Calculated properties

* ZnHf$_{2}$In$_{3}$ [P2/m]: GGA-PBEsol atomic volume 19.9 Å³/atom
* InCu$_{4}$Sn [F-43m]: MS1 atomic volume 14.8 Å³/atom
* La6As3P [Cm]: HISS atomic volume 33.5 Å³/atom
* BNbO$_{4}$ [I-4]: SCAN atomic volume 17.6 Å³/atom; vs measured: BNbO4 (I41/amd): volume 8.81 Å³/atom (diffraction)
* ordered Sn$_{0.1}$Ge$_{0.3}$Si$_{0.6}$ [I-4m2], -1% uniaxial strain along [110]: GGA-PBEsol atomic volume 21.9 Å³/atom
* Pd$_{3}$CuIn$_{2}$ [P4/mmm]: GGA-PBEsol atomic volume 15.7 Å³/atom
* Ti$_{3}$SSe$_{3}$Te$_{2}$ [P3m1]: BEEF-vdW atomic volume 24.9 Å³/atom
* VMo2W3 [P4/mmm]: GGA-PBEsol atomic volume 15.1 Å³/atom
* CaCdAl$_{4}$ [F-43m]: LDA atomic volume 19.4 Å³/atom
* TiOsAl2 [F-43m]: GGA-PBEsol atomic volume 14.2 Å³/atom
* rhombohedral Bi [R-3m], -1.5% uniaxial strain along [1-100]: HSE12s atomic volume 35.8 Å³/atom; vs measured: unstrained Bi (R-3m): volume 35.38 Å³/atom (diffraction)
* MoAl [P6$_{3}$/mmc]: GGA-PBEsol atomic volume 15.2 Å³/atom
* cesium zirconium chloride [P-3m1]: r²SCAN atomic volume 31.4 Å³/atom; vs measured: Cs2ZrCl6 (Fm-3m): volume 31.31 Å³/atom (diffraction)
* YGa [Cmcm]: HSE06 atomic volume 24.1 Å³/atom; vs measured: volume 23.79 Å³/atom (diffraction)
* Sr3La3P3TeSe2 [Cm]: GGA-PBEsol atomic volume 29.3 Å³/atom
* Pt2Pd3Li [P4/mmm]: SevenNet-0 (machine-learned potential) atomic volume 14.6 Å³/atom
* Cu$_{4}$Ni$_{2}$Sn$_{3}$Sb$_{3}$ [R32], +1% biaxial strain in the (11-20) plane: LDA atomic volume 17.7 Å³/atom
* AgIn$_{2}$NiBi$_{2}$ [F222]: mBEEF atomic volume 22.3 Å³/atom
* Sr$_{2}$Zn$_{2}$GeSn [P-6m2]: r²SCAN atomic volume 26.4 Å³/atom
* CsRb$_{5}$OTe$_{2}$ [Cm]: r2SCAN+D3(BJ)-ATM atomic volume 37.4 Å³/atom
* indium(I) selenide [P-3m1]: SevenNet-0 (machine-learned potential) atomic volume 28.2 Å³/atom
* Ba$_{2}$LaTaO$_{6}$ [C2/m], -1% biaxial strain in the (001) plane: GGA-PBEsol atomic volume 15.7 Å³/atom
* Li$_{2}$TiSe$_{3}$ [Imm2]: optB88-vdW atomic volume 24.6 Å³/atom
* BaGaAlSe$_{4}$ [P4/nbm]: HSE06 atomic volume 29.4 Å³/atom
* ordered K$_{1.5}$Na$_{0.5}$Te [P-4m2]: r²SCAN atomic volume 42.5 Å³/atom
* Si$_{7}$C [I-42m], at 10 GPa: GFN1-xTB (tight binding) atomic volume 17.3 Å³/atom
* Ti3GaC [Cmcm]: r²SCAN atomic volume 14.0 Å³/atom
* NiMoO$_{3}$ [R-3], -2% biaxial strain in the (0001) plane: PET-OMat-S (machine-learned potential) (remark: doubtful: it relaxed to a cell whose proportions differ from the given one's by over 8%) atomic volume 11.1 Å³/atom
* iridium pernitride [P2$_{1}$/c], +0.75% uniaxial strain along [100]: GGA-PBEsol atomic volume 9.1 Å³/atom
* strontium iron tungstate [Fm-3m]: PET-OMat-S (machine-learned potential) atomic volume 13.0 Å³/atom; vs measured: Sr2FeWO6 (P21/c): volume 12.57 Å³/atom (diffraction)
* In$_{4}$AlPAs$_{4}$ [R3m], -3% uniaxial strain along [11-20]: HSE06 atomic volume 26.4 Å³/atom
* InGa$_{2}$ [I4/mmm]: r²SCAN atomic volume 20.7 Å³/atom